DFT results

[GLLB-SC] AlIn2P3 (P3m1), uniaxial strain ε = -1.6% along [0001]: m_h* (harmonic average over directions) = 0.263 m₀
[DFT-PBE] rock-salt lanthanum antimonide (Fm-3m), (001) biaxial strain, ε = +2%: atomic volume = 36.3 Å³/atom; vs experiment: unstrained LaSb (Fm-3m): volume = 33.93 Å³/atom (diffraction)
[DFT-r2SCAN] L12 TiZn3 (Pm-3m): atomic volume = 14.6 Å³/atom; vs experiment: volume = 15.20 Å³/atom (diffraction)
[PBE+D3(BJ)] Hf3ZrS8 (C2/m), -1.5% biaxial strain in the (100) plane: m_h* (harmonic average over directions) = 0.615 m₀, ΔE vs. the undeformed cell = 5.488 meV atom⁻¹, half-trace of the in-plane stress tensor (compression negative) = -2.678 GPa
[WC] ordered Mg0.75Zn0.25O (Pm-3m): computed band gap = 2.08 eV
[DFT-PBEsol] GeSnS2Se2, 2D form, uniaxial Δa/a_0 = -1.2%, with a the shortest lattice vector: ΔE vs. the undeformed cell = 1.346 meV atom⁻¹, σ_2D (uniaxial, tensile positive) = -0.889 N/m
[DFT (LDA)] ε-FeSi (P213) (remark: doubtful: the gap is so narrow that the bands may be crossed or inverted): computed smallest valence-to-conduction band gap at the same k-point = 0.160 eV; vs experiment: smallest direct gap = 0.08 eV (single crystal, 4.2 K, infrared reflectivity and THz spectroscopy)
[DFT-r2SCAN] NiAs-type chromium antimonide, uniaxial strain ε = +2% along [11-20]: average DOS within approximately ±0.2 eV of the Fermi level = 0.418 states/eV per atom, mean carrier speed at the Fermi energy = 5.075 10⁵ m/s, spin polarisation near the Fermi level = 70.42 %, highest spin moment of any atom = 3.351 μ_B; vs experiment: unstrained CrSb (NiAs type, P63/mmc): ordered moment = 2.8 μB (for Cr, neutron diffraction)